Ag<sub>3</sub>AsO<sub>3</sub> [R3c, #161], biaxially strained by -2% in the (0001) plane
functional: SevenNet-0 (machine-learned potential)
volume: 14 Å3/atom

PbSrHfTiO6 [F-43m]
functional: MACE-MPA-0 (machine-learned potential)
volume: 13 Å3/atom

Ge7Si [P3m1], -1.5% uniaxial strain along [11-20]
functional: GFN1-xTB (tight binding)
volume: 24 Å3/atom

Cu2InAlO4 [C2/m], +1% biaxial strain in the (001) plane
functional: DFT (PBEsol)
volume: 12 Å3/atom

ZrSSe [R3m, #160]
functional: PBE+D3(BJ)
volume: 23 Å3/atom

Ni<sub>3</sub>Gd<sub>2</sub>GeSi [P2<sub>1</sub>/c, #14]
functional: PBE+U
volume: 18 Å3/atom

MoZrN2 [P-6m2]
functional: r2SCAN+SOC
volume: 11 Å3/atom

Fe<sub>4</sub>O<sub>5</sub> [Cmcm, #63]
functional: DFT (PBE)
remark: not the ground state
volume: 10 Å3/atom
experiment: volume = 9.94 Å³/atom (diffraction)

AlN
functional: MS2
volume: 10 Å3/atom
experiment: volume = 10.43 Å³/atom (diffraction)

Ti<sub>2</sub>ZrSr<sub>3</sub>O<sub>9</sub> [P4/mmm, #123], biaxially strained by +1% in the (110) plane
functional: rigid-ion Morse (force field)
volume: 13 Å3/atom

AlGa<sub>3</sub>As<sub>4</sub> [R3m, #160]
functional: PET-OMat-S (machine-learned potential)
volume: 24 Å3/atom

Bi<sub>8</sub>Se<sub>3</sub>Te [P3m1, #156]
functional: r2SCAN+D3(BJ)
volume: 32 Å3/atom

Ge2ScInS5 [P3m1]
functional: rVV10
volume: 22 Å3/atom

SnPd [Pnma, #62], biaxially strained by +1% in the (100) plane
functional: DFT (PBEsol)
volume: 19 Å3/atom
experiment: unstrained SnPd (Pnma): volume = 18.74 Å³/atom (diffraction)

ZnSe
functional: PET-MAD-S 1.6 (machine-learned potential)
volume: 23 Å3/atom
experiment: volume = 22.55 Å³/atom (diffraction)

Cu2O [Pn-3m], +1.5% uniaxial strain along [111]
functional: DFT (PBEsol)
volume: 13 Å3/atom
experiment: unstrained Cu2O (Pn-3m): volume = 12.97 Å³/atom (diffraction)

PdNi [P4/mmm, #123], P4/mmm-ordered, unlike-pair fraction 22%
functional: MACE-MPA-0 (machine-learned potential)
volume: 13 Å3/atom

L10 NiCo [P4/mmm, #123], under 15 GPa pressure
functional: DFT (PBEsol)
volume: 10 Å3/atom

hcp Cu
functional: r2SCAN meta-GGA
volume: 11 Å3/atom
experiment: Cu (Fm-3m): volume = 11.81 Å³/atom (diffraction)

rutile TiO<sub>2</sub> [P4<sub>2</sub>/mnm, #136], biaxially strained by -1% in the (001) plane
functional: Buckingham (force field)
volume: 10 Å3/atom
experiment: unstrained TiO2 (P42/mnm): volume = 10.41 Å³/atom (diffraction)

tetragonal BaTiO3 [P4mm], -0.5% biaxial strain in the (100) plane
functional: MACE-MPA-0 (machine-learned potential)
volume: 13 Å3/atom
experiment: unstrained BaTiO3 (P4mm): volume = 12.86 Å³/atom (diffraction)

EuSe [Fm-3m]
functional: DFT (PBEsol)
volume: 26 Å3/atom
experiment: volume = 29.66 Å³/atom (diffraction)

Au2In6Sn [P-3m1], +2.4% biaxial strain in the (0001) plane
functional: DFT (PBEsol)
volume: 26 Å3/atom

Y2Bi2Se3Te3 [Cm]
functional: MACE-MPA-0+D3(BJ) (machine-learned potential)
volume: 31 Å3/atom

AlCdNb<sub>4</sub>C<sub>2</sub> [P-6m2, #187]
functional: DFT (PBE)
volume: 15 Å3/atom

InCu<sub>3</sub> [P-3m1, #164]
functional: DFT-LDA
volume: 14 Å3/atom

WMoO6 [Fm-3m], +2% biaxial strain in the (001) plane
functional: PET-OMat-S (machine-learned potential)
volume: 15 Å3/atom

ZnTiIr2 [Fm-3m], -2.4% biaxial strain in the (111) plane
functional: DFT-LDA
volume: 13 Å3/atom

LuScO<sub>3</sub> [P-3m1, #164]
functional: DFT (PBE)
volume: 12 Å3/atom

HfGeSi<sub>4</sub>N<sub>8</sub> [Pm, #6]
functional: DFT (PBEsol)
volume: 12 Å3/atom

Sn<sub>2</sub>ZnCdSb<sub>4</sub> [C2, #5]
functional: DFT (PBE)
volume: 34 Å3/atom

Nb [Fm-3m, #225]
functional: PET-OMat-S (machine-learned potential)
volume: 19 Å3/atom
experiment: Nb (Im-3m): volume = 18.56 Å³/atom (diffraction)